Calculated properties

tetragonal Pd5CaSe [P4/mmm, No. 123], In dopant on a Ca site (In_Ca), site fraction 1/4 by DFT-r2SCAN => density of states N(E) averaged over approximately E_F ± 0.4 eV 0.366 states/eV per atom
fluorite-type CoSi2 [Fm-3m, No. 225], neutral H interstitial (H_i), supercell of 24 atoms, under cobalt-rich conditions by MACE-MPA-0 (machine-learned potential) => formation enthalpy 1.02 eV
tetragonal CdMgZn2Se4 [P-42m, No. 111] by WC => polycrystalline shear wave velocity 2.030 km s⁻¹, θ_D from the mean sound velocity 231.1 K
GaAl2PAs2 [Imm2], (010) surface, 18.0 Å film by PBE+SOC => EA 4.22 eV
hcp Os(10-10) surface, film thickness 9.4 Å by DFT-r2SCAN (remark: doubtful: it includes the strain energy of another functional's geometry) => surface formation energy 3.72 J m⁻²
Ge2PBr, sheet, under +2% of biaxial strain in its plane by HSE06@PBE => EA 4.24 eV
monoclinic YInSc2Ga2N6 [C2, No. 5] by MACE-MPA-0 (machine-learned potential) => average volume per atom 11.7 A^3/atom
ferroelectric LiTaO3 [R3c, No. 161] by DFT-r2SCAN => calculated band-gap energy 4.16 eV [experiment: band gap = 4.8 eV (powder, UV-vis diffuse reflectance)]
cubic TbN(001) surface [Fm-3m, No. 225], film thickness 4.9 Å by DFT-PBE => surface formation energy 1.04 J m⁻²
Mg2HgS2Se [P3m1], Sb substituting for Se, 1 in 4 by PBEsol+D3 (remark: doubtful: it includes the strain energy of another functional's geometry) => substitutional energy 1.59 eV
tetragonal Sr2TiRuO6 [I4/m, No. 87] by DFT-PBE => density of states N(E) averaged over approximately E_F ± 0.4 eV 0.488 states/eV per atom
alpha-cristobalite SiO2, neutral Si vacancy (V_Si), calculated in a cell of 24 atoms by DFT-PBEsol => net spin magnetisation per cell 3.999 Bohr magnetons
monoclinic Mg3ZnO4 [C2/m, No. 12], Ga dopant on a Zn site (Ga_Zn), site fraction 1/4 by DFT-PBE => length of lattice vector a 10.07 Å, lattice parameter b 3.038 Å, c 5.256 Å, ⟨d⟩ from the doped site to its 6 NNs 2.170 Å, relative change in mean atomic volume 1.670 %
In2SbBi, thin film exposing the (11-20) face, ~7 Å thick ({110} of the parent cubic lattice) by DFT-PBE => EA 4.14 eV
Ga5P2As3 [Imm2], (100) surface, 3.9 Å film by PBEsol+D3 => E_vac − E_VBM 5.42 eV
rhombohedral Ti2CN [R-3m, No. 166], P dopant on a N site (P_N), 25% P-doped by DFT-PBE => density of states N(E) averaged over approximately E_F ± 0.4 eV 0.342 states/eV per atom